First-principles data

crystal	space group	case	expt.	method	remark	highest zone-center phonon frequency [cm-1]
trigonal Hg3S2Se	No. 156	-	-	PBE	without LO-TO splitting	253
monoclinic YIn4N5	No. 12	in the YSc4N5 lattice	-	r2SCAN	without LO-TO splitting	636
trigonal ordered Hf0.5Zr0.5S1.5Se0.5	No. 156	+3.6% biaxial strain parallel to (0001)	-	PBE+D3(BJ)	without LO-TO splitting	307
trigonal ordered Si0.5Ge0.5	No. 156	-	Si0.5Ge0.5 (diamond-type random alloy, Fd-3m): highest zone-centre phonon = 490 cm⁻¹ (film, 300 K, Raman scattering)	GFN1-xTB (tight binding)	without LO-TO splitting	425
InScTe3	Cc	-	-	MACE-MPA-0 (machine-learned potential)	doubtful: it relaxed to a cell whose proportions differ from the given one's by over 8%; without LO-TO splitting	205
monoclinic Hf2TiVO8	No. 8	-	-	CHGNet 0.3.0+D3(BJ) (machine-learned potential)	without LO-TO splitting	804
WZ InAs	-	-	InAs (P63mc): highest zone-centre phonon = 217.2 cm⁻¹ (nanostructure, 78 K, Raman scattering)	PBEsol+D3(BJ)	without LO-TO splitting	224
ZrO2	P42/nmc	+3% shear strain between [001] and [100]	unstrained ZrO2 (tetragonal, P42/nmc): highest zone-centre phonon = 648 cm⁻¹ (powder, Raman spectroscopy)	PET-OMat-S (machine-learned potential)	without LO-TO splitting	623
orthorhombic NaIO2F2	No. 63	+1.2% biaxial strain parallel to (010)	-	PBEsol	without LO-TO splitting	830
tetragonal RbZn4As3	No. 123	+0.75% biaxial strain parallel to (001)	-	PBE	without LO-TO splitting	214
2H-SiC	No. 186	-0.5% strain applied along the [11-20] axis	unstrained SiC (3C (zinc blende), F-43m): highest zone-centre phonon = 797.5 cm⁻¹ (292 K, FTIR reflectance)	GFN1-xTB (tight binding)	without LO-TO splitting	714
tetragonal Cs3CdCl5	No. 140	-	-	PBEsol	without LO-TO splitting	273
AlB4N3As2	Cm	-	-	GFN1-xTB (tight binding)	doubtful: it relaxed to a cell whose proportions differ from the given one's by over 8%; without LO-TO splitting	1177
trigonal Ge2Ga2O5	No. 164	-	-	rVV10	without LO-TO splitting	472
tetragonal NbAs	No. 109	-	highest zone-centre phonon = 268.2 cm⁻¹ (non-centrosymmetric body-centred tetragonal (NbAs type), single crystal, 300 K, polarized micro-Raman)	PBEsol	without LO-TO splitting	262
hexagonal AgAlO2	No. 194	-	AgAlO2 (3-layer polytype, R-3m): highest zone-centre phonon = 711 cm⁻¹ (powder, Raman)	PBEsol	without LO-TO splitting	782
MoSi2-type Au2Al	I4/mmm	-	-	MACE-MPA-0 (machine-learned potential)	without LO-TO splitting	173
beta-Si3N4	-	+3.6% biaxial strain in (0001), no Poisson relaxation	unstrained Si3N4 (beta, P63/m): highest zone-centre phonon = 1045 cm⁻¹ (ceramic, 300 K, micro-Raman)	PBEsol	without LO-TO splitting	957
trigonal Se	-	+1.6% biaxial strain parallel to (0001)	unstrained Se (trigonal selenium, P3121): highest zone-centre phonon = 237 cm⁻¹ (single crystal, A1, Raman)	optB88-vdW	without LO-TO splitting	199
Sn3Si5Ge8	Cm	Cm order with 50% unlike pairs	-	PET-OMat-S (machine-learned potential)	without LO-TO splitting	379
TiW2VSi4	Pmm2	-	-	PET-MAD-S 1.6 (machine-learned potential)	doubtful: it relaxed to a cell whose proportions differ from the given one's by over 8%; without LO-TO splitting	460
half-Heusler TiNiSi	-	-1.2% biaxial strain parallel to (110)	-	PBE	without LO-TO splitting	346
tetragonal InBN2	No. 115	+1.5% strain applied along the [110] axis	-	PBE	without LO-TO splitting	859
monoclinic SiGe2P4	No. 11	-	-	PET-OMAD-S (machine-learned potential)	without LO-TO splitting	494